Calculated properties

triclinic InHO (P-1)
functional: LDA
remark: doubtful: it relaxed to a cell whose proportions differ from the given one's by over 8%
calculated E_g (direct): 0.306 eV

chalcopyrite CuGaSe2 (I-42d), +1.6% biaxial strain in the (110) plane
functional: HSE06
calculated E_g (direct): 1.342 eV
median optical excitation energy: 5.759 eV
strain energy: 4.466 meV atom⁻¹
mean in-plane stress (negative in compression): 1.889 GPa
observed: unstrained CuGaSe2 (I-42d): band gap 1.65 eV (optical absorption)

monoclinic ordered WSe0.5Te1.5 (Pm), under biaxial strain of +2.25% in the (001) plane, other dimensions fixed
functional: HSE06+D3(BJ)
density of states within about 0.2 eV of the Fermi energy: 0.101 states/eV per atom

rhombohedral MgMnRu2 (R-3m)
functional: v2-sregTM
density of states within about 0.4 eV of the Fermi energy: 0.993 states/eV per atom
maximum local spin moment: 2.414 μB

tetragonal La2Pt4InSn3 (P-4m2)
functional: r2SCAN
calculated energy gap: 0.00 eV

MgZnO2 (Cm), -1.6% biaxial strain in the (001) plane
functional: PBEsol+D3
remark: doubtful
harmonic average of the effective mass of holes over crystal directions: 0.902 m₀

cubic krypton (Kr) (Fm-3m), pressurized to 1 GPa
functional: LDA+SOC
effective mass of electrons: 0.43 m₀
observed: Kr (solid, Fm-3m) at ambient pressure: electron mass 0.5 m_e (from Wannier series of methyl iodide impurity, impurity absorption spectra)

monoclinic NbSnS2Se2 (C2/m), under +1.5% shear between [010] and [001]
functional: r2SCAN+D3(BJ)
density of states within about 0.2 eV of the Fermi energy: 0.418 states/eV per atom
strain energy: 0.717 meV atom⁻¹
τ_shear: 0.648 GPa

monoclinic MgAgGaSe3 (Cm)
functional: HSE06
calculated E_g (direct): 1.351 eV
harmonic average of the effective mass of holes over crystal directions: 0.814 m₀

orthorhombic Fe3GaN (Cmcm)
functional: MACE-MPA-0 (machine-learned potential)
remark: without LO-TO splitting
top zone-centre optical mode: 423 1/cm

rhombohedral CsClF2 (R-3m)
functional: r2SCAN
remark: doubtful
harmonic average of the effective mass of holes over crystal directions: 4.204 m₀

tetragonal Fe6ZnGe (P4/mmm)
functional: MACE-MPA-0 (machine-learned potential)
volume: 12.2 Å3/atom

tetragonal Fe5Ir4 (I4/mmm), under +2.4% shear between [110] and [001]
functional: PBEsol
remark: not the ground state
net magnetization: 0.85 μB/atom

orthorhombic Hf2TiCrN4 (Pmm2), under biaxial strain of +1.6% in the (100) plane, other dimensions fixed
functional: LDA
density of states within about 0.2 eV of the Fermi energy: 0.403 states/eV per atom
near-E_F spin polarization: -0.49 %
maximum local spin moment: 1.876 μB

tetragonal Hf6TiMnPd4 (I4mm), under +1.5% shear between [110] and [001]
functional: r2SCAN
remark: not the ground state; doubtful
net magnetization: 0.18 μB/atom

tetragonal MgSc2Pb2 (P4/mbm)
functional: SCAN
calculated energy gap: 0.00 eV